DFT results

Within PET-MAD-S 1.6+D3(BJ) (machine-learned potential), InGaAlSb3 [P3m1] (+1% uniaxial strain along [1-100]) is found to have a V/N of 30.7 Å^3/atom.

Within CHGNet 0.3.0 (machine-learned potential), A15 triniobium aluminide [Pm-3n] (-2% biaxial strain in the (001) plane) is found to have a V/N of 17.4 Å^3/atom.

Experimentally, GdAuIn (P-62m) has a volume of 22.71 Å³/atom (diffraction). Within PET-OMat-S (machine-learned potential), GdAuIn [P-62m] is found to have a V/N of 24.0 Å^3/atom.

Within DFT (PBE), FeNi2ZnAl2 [Pm] (+1% uniaxial strain along [001]) is found to have a V/N of 12.1 Å^3/atom.